formula; symmetry; case; theory; remark; mean atomic volume [Å3/atom]; measured
FeCo9; P-6m2; under uniaxial strain of +1.5% in the [1-100] direction; MEAM (force field); -; 11.2; -
frankdicksonite (barium fluoride); -; -; PW91; -; 20.4; volume = 19.86 Å³/atom (diffraction)
Li2ClBr; R-3m; -; LDA; -; 17.0; -
Y2Sc3N5; C2/m; (001) biaxial strain, ε = +0.75%; PET-MAD-S 1.6 (machine-learned potential); -; 12.8; -
wurtzite indium antimonide; -; -; PBEsol; -; 34.4; InSb (F-43m): volume = 34.12 Å³/atom (diffraction)
ordered W0.5Mo0.5Si2; P2; (010) biaxial strain, ε = -1.6%; SevenNet-0 (machine-learned potential); -; 13.5; -
ordered ZnS0.5Se0.5; R-3m; -; PET-MAD-S 1.6 (machine-learned potential); -; 17.4; -
Na4RuO4; I4/m; -; MACE-MPA-0 (machine-learned potential); -; 13.9; -
HoCoCd2Ga3; P-4m2; (001) biaxial strain, ε = -1.5%; MACE-MPA-0 (machine-learned potential); -; 19.2; -
ordered InP0.8Sb0.2; R3m; -; PET-OMat-S (machine-learned potential); -; 28.3; -
ordered InGa0.5Al0.5O3; P-6m2; (0001) biaxial strain, ε = -2.25%; PET-OMat-S (machine-learned potential); -; 11.3; -
Cs2LiInCl6; P4/mmm; -; MACE-MPA-0 (machine-learned potential); doubtful: it relaxed to a cell whose proportions differ from the given one's by over 8%; 32.1; Cs2LiInCl6 (R-3m): volume = 28.02 Å³/atom (diffraction)
In4SeS3; P-3m1; +2% biaxial strain in the (0001) plane; PET-OMAD-S+D3(BJ) (machine-learned potential); -; 26.0; -
TaMo2WAs6; Cm; -; PET-MAD-S 1.6 (machine-learned potential); -; 18.1; -
MnFeGe2; P6/mmm; -; LDA; -; 13.6; -
sinoite (disilicon dinitride oxide); -; pressure: 10 GPa; PET-MAD-S 1.6 (machine-learned potential); -; 10.8; Si2N2O (Cmc21) at ambient pressure: volume = 11.82 Å³/atom (diffraction)
Sr2HfRuO6; P4/mbm; -; LDA; -; 12.2; -
bismuth nickelate (BiNiO3); R3c; -; PBE; -; 11.7; -
Hf5CN4; R-3m; (0001) biaxial strain, ε = -1.6%; PET-MAD-S 1.6 (machine-learned potential); -; 11.6; -
ordered PbS0.5Se0.5; P4/mmm; under uniaxial strain of +2% in the [001] direction; TPSS; -; 28.5; -
vanadium(II) chloride (VCl2); C2/m; -; rVV10; -; 21.1; -
PtNi5; P2/m; -; MACE-MPA-0 (machine-learned potential); -; 11.9; -
ZnSiN2; R-3m; -; PBE+D3; -; 8.6; -
cuprite cuprous oxide; -; (111) biaxial strain, ε = +1.2%; SevenNet-0+D3(BJ) (machine-learned potential); -; 12.6; unstrained Cu2O (Pn-3m): volume = 12.96 Å³/atom (diffraction)